Simulation summary

According to PET-MAD-S 1.6+D3(BJ) (machine-learned potential), rhombohedral In$_4$TeSe$_2$S [No. 160] (remark: without LO-TO splitting) has a maximum zone-center phonon frequency (no LO-TO splitting) of 264 cm-1.

At the GGA-PBE level, monoclinic YSc$_3$Al$_2$N$_6$ [No. 8] (-1% [001] uniaxial strain) shows a longest Sc–neighbour distance in the first coordination sphere of 2.395 angstrom and an average strain perpendicular to the loading direction of 0.168 %.

At the revPBE+D3(BJ) level, rhombohedral In$_2$PSb [No. 160] shows a volume per atom of 29.9 Å³ per atom.

At the AM05 level, hexagonal CsLaZr$_2$Se$_6$ [No. 187] (remark: doubtful: it includes the strain energy of another functional's geometry) shows a formation energy from the elements of -1.30 eV per atom.

At the GGA-PBEsol level, rhombohedral CdMnSeTe [No. 160] (opposite spins on successive (10$\bar{1}$1) layers) shows a calculated band-gap energy of 1.06 eV.

At the LDA level, AgLiS [Cmcm] (-2% biaxial strain in the (010) plane) shows a lattice parameter a of 4.416 angstrom, a b lattice parameter of 6.496 angstrom, a lattice parameter c of 6.966 angstrom, a crystal density of 4.881 g/cm3, a mean nearest-neighbour (NN) spacing of 2.366 angstrom and a min. Li–1NN distance of 2.364 angstrom.

According to GGA-PBEsol, monoclinic NbNiGe$_2$Si$_2$ [No. 5] (external pressure of 10 GPa) has a longest Ge–neighbour distance in the first coordination sphere of 2.710 angstrom and a relative volume change of -6.466 %.

At the HSEsol level, orthorhombic SnHfS$_3$ [No. 62] (-3% [010] uniaxial strain) shows a calculated band-gap energy of 1.40 eV.

At the GFN1-xTB (tight binding) level, GeSi3 [Cm] (+0.75% uniaxial strain along [100]) shows a direction-averaged hole mass m$_h$ (harmonic mean) of 0.256 m_0, a strain energy per atom of 0.454 meV per atom and a uniaxial stress (tension positive) of 0.858 GPa.

According to r2SCAN+D3(BJ), hexagonal Ga$_2$SeS [No. 186] ((0001) biaxial strain, ε = -1%) has a direction-averaged hole mass m$_h$ (harmonic mean) of 0.412 m_0, a strain energy per atom of 2.337 meV per atom and an average of the two in-plane principal stresses (tension taken as positive) of -1.484 GPa.

According to PBE+D3(BJ), hexagonal TiReSe$_4$ [No. 187] (external pressure of 2 GPa) has a relative volume change of -3.751 %.

At the GGA-PBEsol level, CaF2-type cobalt disilicide ((001) biaxial strain, ε = -1.6%) (remark: without LO-TO splitting) shows a maximum zone-center phonon frequency (no LO-TO splitting) of 360 cm-1.

According to LDA, tetragonal HZO [No. 119] has a calculated band-gap energy of 4.06 eV.

According to PBE+D3(BJ), CuPt-ordered GaAlAs$_2$ (-3% [1$\bar{1}$00] uniaxial strain) has a calculated band-gap energy of 0.81 eV.

According to HSE06@PBE, tetragonal zinc(II) oxide [No. 136] (external pressure of 3 GPa) has a calculated band-gap energy of 2.65 eV. Experimentally, ZnO (wurtzite, P63mc) at ambient pressure has a band gap of 3.35 eV (300 K, direct).

According to r²SCAN, orthorhombic Ru$_3$Ni$_3$P$_4$ [No. 25] has a magnetic moment per atom of 0.10 μB/atom.

At the GGA-PBE level, WRu11 [R32] shows a crystal density of 12.88 g/cm3, a mean nearest-neighbour (NN) spacing of 2.650 angstrom, a lattice parameter a of 4.729 angstrom, a lattice parameter c of 25.88 angstrom and an average distance from the W site to its 12 nearest neighbors of 2.705 angstrom.

At the GGA-PBE level, OsSeTe [Pmn21] shows a calculated band-gap energy of 0.66 eV.

According to GGA-PBEsol, trigonal Zr$_2$GeSiO$_8$ [No. 156] has a volume per atom of 23.7 Å³ per atom.

At the PBE+U level, orthorhombic VTaO$_4$ [No. 36] (remark: doubtful) shows a direction-averaged hole mass m$_h$ (harmonic mean) of 4.463 m_0.

According to PET-OMat-S (machine-learned potential), cubic CuBaH$_3$ [No. 221] has a volume per atom of 12.2 Å³ per atom.

At the GGA-PBE level, orthorhombic NaCuH$_2$S$_2$ [No. 49] ((010) biaxial strain, ε = +0.5%) (remark: doubtful) shows a direction-averaged hole mass m$_h$ (harmonic mean) of 1.581 m_0.

According to r²SCAN, triclinic Sb$_5$Al$_3$P$_4$As$_4$ [No. 1] (remark: doubtful: it relaxed to a cell whose proportions differ from the given one's by over 8%) has a formation energy from the elements of -0.14 eV per atom.

At the SevenNet-0 (machine-learned potential) level, rhombohedral Hg$_2$STe [No. 160] shows a volume per atom of 32.0 Å³ per atom.

At the SevenNet-l3i5 (machine-learned potential) level, tetragonal NiCoPt$_6$ [No. 99] (remark: not the ground state) shows a compression modulus of 238 GPa.

According to GGA-PBE, tetragonal Hg$_2$CrO$_4$ [No. 139] has a lattice parameter a of 3.571 angstrom, a lattice parameter c of 14.33 angstrom, a crystal density of 9.401 g/cm3 and a mean nearest-neighbour (NN) spacing of 2.079 angstrom.

At the HSE06@PBE level, cubic double perovskite BiCs2I6Na (biaxial ε∥ = +0.75%, (111) plane) shows a calculated band-gap energy of 2.95 eV.

At the r²SCAN level, AlB2-type tantalum diboride [No. 191] shows a density of states within about 0.2 eV of the Fermi energy of 0.333 states/eV per atom and an average v$_F$ of 8.977 10⁵ m/s.

At the Vashishta (force field) level, alpha-cristobalite silicon dioxide shows a G$_{Hill}$ of 25.36 GPa, a Hill-averaged Young's modulus of 55.84 GPa, a relative total energy (P3221 phase taken as zero) of 1.17 meV per atom, a Hill-averaged Poisson ratio of 0.101, a polycrystalline longitudinal elastic wave velocity v$_l$ of 4.824 km/s and a v$_t$ (polycrystal) of 3.214 km/s. In the lab, SiO2 (P41212) shows a shear modulus of 39.1 GPa (single crystal, Brillouin scattering), a Young's modulus of 65 GPa (low cristobalite, 296 K) and a Poisson's ratio of -0.16 (α-cristobalite, average over directions). In the lab, SiO2 (amorphous) shows a longitudinal speed of sound of 5970 m/s (fused silica) and a transverse speed of sound of 3765 m/s, or 3.765 km/s (293 K, fused quartz).

According to GGA-PBE, rhombohedral RuMn$_3$Te$_8$ [No. 148] has a magnetic moment per atom of 0.28 μB/atom.

According to r2SCAN+D3(BJ), WMoP2I2 [Pmc21] (+2% uniaxial strain along [001], other dimensions held) has a mean nearest-neighbour (NN) spacing of 2.527 angstrom, a min. W–1NN distance of 2.425 angstrom and a longest W–neighbour distance in the first coordination sphere of 3.070 angstrom.

According to PW91, trigonal GaBP$_2$ [No. 156] (under biaxial strain of +2% in the (0001) plane, other dimensions fixed) has a lowest zone-center optical phonon frequency (negative if imaginary) of 119.8 cm-1.